Experimentally, SiO2 (amorphous) has an ionisation energy of 9.4 eV. According to HSE06@PBE, the (0001) surface of alpha-quartz SiO2 (P3221) (5.5 Å film) has a valence band maximum below the vacuum level of 9.70 eV.

At the HSE06@PBE level, a (1 0 0)-oriented GeHfO4 surface (Cmmm) (13.1 Å slab) shows a valence band maximum below the vacuum level of 9.12 eV.

At the DFT (PBEsol) level, a (10-10)-oriented hexagonal InN surface (15.5 Å slab) shows a valence band maximum below the vacuum level of 5.22 eV.

At the HSE06@PBE level, a (0 1 0)-oriented AlAs2Ga4InP4 surface (Cm) (11.9 Å slab) shows a valence band maximum below the vacuum level of 5.58 eV.

According to optB88-vdW, a (1 1 0)-oriented ordered InP0.5As0.5 surface (I-42d) (8.6 Å slab) has a valence band maximum below the vacuum level of 5.13 eV.

At the HSE06@PBE level, an isolated sheet of F4Sn (I4/mmm) (3-layer-thick film) shows a valence band maximum below the vacuum level of 12.61 eV.

According to rSCAN, an isolated sheet of CGe (P6_3/mmc) (3-layer-thick film) has a valence band maximum below the vacuum level of 5.16 eV.

According to DFT (PBEsol), a (11-20)-oriented ordered ZnSe0.2Te0.8 surface (R3m) (6.4 Å slab) has a valence band maximum below the vacuum level of 5.29 eV.

According to revPBE, a (11-20)-oriented C2InV surface (R3m) (10.2 Å slab) has a valence band maximum below the vacuum level of 3.99 eV.

Experiment gives PbS (Fm-3m) an ionisation energy of 5 eV (photoemission threshold). According to DFT (PBE), the (110) surface of galena (PbS) (Fm-3m) (8.5 Å film) has a valence band maximum below the vacuum level of 4.66 eV.

Experimentally, ZnS (phase not stated) has an ionisation energy of 7.5 eV. At the DFT (r2SCAN) level, the (10-10) surface of wurtzite ZnS (P63mc) (13.1 Å film) shows a valence band maximum below the vacuum level of 6.22 eV.

According to DFT (LDA), an isolated sheet of Ga3H2P3 (R3m) (1 monolayer) (remark: doubtful) has a valence band maximum below the vacuum level of 3.69 eV.

Experiment gives HgSe (F-43m) an ionisation energy of 5.8 eV (photoelectric threshold). According to DFT (r2SCAN), the (110) surface of zinc-blende HgSe (F-43m) (13.0 Å film) has a valence band maximum below the vacuum level of 5.50 eV.

At the r²SCAN+D3(BJ) level, an isolated sheet of ordered GaTe0.5Se0.5 (Cm) (1 monolayer) (remark: doubtful) shows a valence band maximum below the vacuum level of 5.53 eV.

According to DFT (LDA), an isolated sheet of Br6SnZn (R3) (3-layer-thick film) (remark: doubtful) has a valence band maximum below the vacuum level of 7.27 eV.

According to r²SCAN+D4, a (11-20)-oriented ordered In0.5Ga0.5N surface (P3m1) (8.4 Å slab) has a valence band maximum below the vacuum level of 5.58 eV.

At the DFT (PBE) level, the (010) surface of Li2TaNbO6 (Amm2) (6.6 Å film) shows a valence band maximum below the vacuum level of 7.61 eV.

At the DFT (r2SCAN) level, the (010) surface of SnGe2N4 (P21/m) (8.0 Å film) shows a valence band maximum below the vacuum level of 5.98 eV.

In experiments on the (110) surface of GaP (F-43m), the ionisation energy is 5.95 eV ((110) face). At the MS2 level, a (1 1 0)-oriented 3C-GaP surface (3.8 Å slab) shows a valence band maximum below the vacuum level of 5.83 eV.

In experiments on In2O3 (Ia-3), the ionisation energy is 8.15 eV. At the DFT (PBEsol) level, a (0001)-oriented rh-In2O3 surface (9.7 Å slab) shows a valence band maximum below the vacuum level of 6.59 eV.

According to DFT (r2SCAN), a (11-20)-oriented ordered Cd0.5Hg0.5Te surface (P3m1) (6.9 Å slab) has a valence band maximum below the vacuum level of 5.52 eV.

According to optB88-vdW, a (11-20)-oriented BInP2 surface (R3m) (5.4 Å slab) has a valence band maximum below the vacuum level of 4.43 eV.

At the LAK level, the (10-10) surface of Li2ZrF6 (P-31m) (8.6 Å film) shows a valence band maximum below the vacuum level of 9.37 eV.

At the PBE+D3 level, a (10-10)-oriented AgBr2K surface (P-3m1) (3.7 Å slab) shows a valence band maximum below the vacuum level of 5.35 eV.